Calculated properties

cubic S (No. 221) was studied in r2SCAN meta-GGA, where its B$_{0}$ equals 92 GPa. Experimentally, S (orthorhombic, Fddd) has a bulk modulus of 7.7 GPa.
Within MACE-MPA-0 (machine-learned potential), rhombohedral InGaNAs (No. 160) is found to have a B$_{0}$ of 73 GPa.
Within DFT (PBEsol), cubic YIn$_{3}$ (No. 221) (on the lattice of YTl3) is found to have a B$_{0}$ of 46 GPa.
wurtzite ZnTe (No. 186) was studied in Stillinger-Weber (force field), where its B$_{0}$ equals 51 GPa. As measured, ZnTe (F-43m) has a bulk modulus of 51 GPa.
Within DFT (PBEsol), trigonal Hg$_{2}$CdTe$_{3}$ (No. 156) is found to have a B$_{0}$ of 42 GPa.
Within PET-OMat-S (machine-learned potential), CdCoO2 (P4/mmm) (remark: not the ground state) is found to have a B$_{0}$ of 143 GPa.
orthorhombic Re$_{3}$MoO$_{12}$ (No. 65) was studied in PET-OMat-S (machine-learned potential), where its B$_{0}$ equals 226 GPa.
TaIrO4 (Pmn21) was studied in SevenNet-0 (machine-learned potential), where its B$_{0}$ equals 206 GPa.
TiSn3S3Se5 (P3m1) was studied in MACE-MPA-0+D3(BJ) (machine-learned potential), where its B$_{0}$ equals 31 GPa.
tetragonal Fe$_{7}$PtPd$_{6}$ (No. 123) was studied in SevenNet-l3i5 (machine-learned potential), where its B$_{0}$ equals 157 GPa.
rutile HfO2 (P42/mnm) was studied in DFT (PBEsol), where its B$_{0}$ equals 229 GPa. Measurements on HfO2 (PbCl2 type, Pnma) find a bulk modulus of 340 GPa.
Ru2Ga (P63/mmc) was studied in MACE-MPA-0 (machine-learned potential), where its B$_{0}$ equals 257 GPa.
cubic WCo$_{2}$ (No. 227) was studied in DFT (PBEsol), where its B$_{0}$ equals 317 GPa.
monoclinic InCu$_{7}$O$_{4}$ (No. 12) was studied in MACE-MPA-0 (machine-learned potential), where its B$_{0}$ equals 66 GPa.
Within SevenNet-0 (machine-learned potential), trigonal CoPdNi (No. 156) is found to have a B$_{0}$ of 202 GPa.
rock-salt ScN was studied in DFT (PBEsol), where its B$_{0}$ equals 214 GPa. Experimentally, it has a bulk modulus of 221 GPa (powder, synchrotron XRD in a diamond anvil cell to 53.9 GPa).